First-principles data

PBE predicts that GaPb3 (space group #194) has an a-axis length of 6.842 Å, a cell parameter along the c axis of 5.784 Å, a ρ_calc of 9.792 g/cm3, a nearest-neighbor distance averaged over all atoms of 3.390 Å, a shortest Ga nearest-neighbour distance of 3.421 Å and a longest Ga–neighbour distance in the first coordination sphere of 3.489 Å.

PBEsol gives GaPO4 (space group C2221) (+1.6% uniaxial strain along [010]) an a-axis length of 6.968 Å, a b of 7.142 Å, a cell parameter along the c axis of 6.944 Å, a ρ_calc of 3.166 g/cm3, a nearest-neighbor distance averaged over all atoms of 1.589 Å and a shortest P nearest-neighbour distance of 1.541 Å. Experiment gives GaPO4 (C2221) a = 6.988, b = 6.962, c = 6.877 Å (powder, diffraction, on the paper's own axes). Experiment gives unstrained GaPO4 (orthorhombic (pseudotetragonal), C2221) a density of 3.26 g/cm³ (metastable modification, X-ray density).